According to HSEsol, HfSnO4 in P-4m2 has a calculated minimum direct band gap of 3.234 eV.

According to PBEsol, SrH2GeO4 in I-42d has a calculated minimum direct band gap of 4.291 eV.

According to PBE, Hf4Sn2SiGeO16 in Pmmm (under uniaxial strain of +0.5% in the [010] direction) has an a of 6.252 Å, a lattice parameter b of 6.739 Å, a c-axis length of 6.739 Å, a crystallographic density D_x of 7.650 g/cm^3, an average nearest-neighbour interatomic distance of 1.965 Å and a d_min(Si–first shell) of 1.844 Å.

According to PET-OMat-S (machine-learned potential), IrCo2Ag in P4/mmm has an elastic stiffness c44 of 96.46 GPa, a VRH Poisson's ratio of 0.327, a v_L (polycrystal) of 4.583 km s⁻¹, a speed of sound (shear waves, polycrystal) of 2.325 km s⁻¹ and a Debye temperature derived from elastic moduli of 324.7 K.

According to PBE, Cr3Si-type Nb3Sb (remark: doubtful) has a N(E) within ~0.2 eV of E_F of 0.486 states/eV per atom.

Measurements on NaNbO3 (R3c) find a volume of 11.93 Å³/atom (84 K, diffraction). According to SevenNet-0+D3(BJ) (machine-learned potential), NaNbO3 in R3c has a mean atomic volume of 12.2 A^3/atom.

At the PBE level, MnVO4 in Cmmm ((001) biaxial strain, ε = -2%) shows an a of 6.227 Å, a lattice parameter b of 6.307 Å, a c-axis length of 2.915 Å, a crystallographic density D_x of 4.928 g/cm^3, an average nearest-neighbour interatomic distance of 1.897 Å and a d_min(V–first shell) of 1.886 Å.

According to AM05, Y3Sc2InN6 in Cm has a harmonic mean of the directional hole effective masses of 0.388 m_e.

Experimentally, MgTiO3 (R-3) has a static permittivity of 17.3 (ceramic, microwave, near 10 GHz; sintered at 1350 C from mechanically activated powder). According to PBEsol, MgTiO3 in R3m has an ε_s of 163.3.

According to PBE+D4, a two-dimensional (2D) nanosheet of AlPN2 (biaxial in-plane strain ε = +1.6%) has a CBM depth below vacuum of 4.34 eV.

At the LDA level, CaAgGaSb2 in P3m1 ((0001) biaxial strain, ε = -1%) shows a N(E) within ~0.2 eV of E_F of 0.292 states/eV per atom.

According to PBEsol, Sr2LaNbO6 in Pmm2 ((001) biaxial strain, ε = +1.5%) has a calculated band gap E_g of 2.46 eV.

At the PET-OMAD-S (machine-learned potential) level, In2GaAlS6 in P-6m2 (at 0.5 GPa) shows a mean atomic volume of 20.6 A^3/atom.

According to LDA, TaW in Cmmm has a bulk modulus of 280 GPa.

Experiment gives NaBiSe2 (NaCl type, disordered cations, Fm-3m) a density of 6.4 g/cm³ (powder, pycnometer). According to PBE, NaBiSe2 in R-3m has a crystallographic density D_x of 5.859 g/cm^3, an average nearest-neighbour interatomic distance of 3.001 Å, an a of 4.232 Å, a c-axis length of 21.37 Å and a mean distance between the sodium site and the 6 closest atoms of 3.072 Å.

In the lab, ZrO2 (baddeleyite, P21/c) shows a density of 5.69 g/cm³ (specific gravity of pigment). According to PBEsol, anatase-type zirconium oxide has a crystallographic density D_x of 4.806 g/cm^3, an average nearest-neighbour interatomic distance of 2.065 Å, an a of 3.999 Å, a c-axis length of 10.65 Å and a mean distance between the zirconium site and the 6 closest atoms of 2.092 Å.

According to PBE, Ni3Ga in Pm-3m (on the lattice of Ni3Si) has an average nearest-neighbour interatomic distance of 2.479 Å and a mean distance between the gallium site and the 12 closest atoms of 2.479 Å.

According to r2SCAN+D3(BJ), HfTiS4 in P-3m1 ((0001) biaxial strain, ε = -1%) (remark: without LO-TO splitting) has a maximum zone-center phonon frequency (no LO-TO splitting) of 378 cm-1.

At the GW (G0W0@PBEsol) level, RbKH4N2 in Pm shows a calculated minimum direct band gap of 4.574 eV.

According to HSE06@PBE, HgZnGa4S8 in C2 has a calculated band gap E_g of 2.58 eV.

At the PET-OMat-S (machine-learned potential) level, TaCuAl2 in I4/mmm shows a mean atomic volume of 15.5 A^3/atom.

According to HSE06, YAl2N3 in P-3m1 has a calculated minimum direct band gap of 2.560 eV.

At the PBE level, a two-dimensional (2D) nanosheet of tantalum(IV) sulfide (in the TaSe2 lattice) shows a lowest ω_opt(Γ) (< 0 if imaginary) of 179.6 cm-1.

In experiments on HfO2 (monoclinic, P21/c), the band gap is 6.0 eV (approximate). According to revPBE, c-hafnium dioxide has a calculated band gap E_g of 3.85 eV.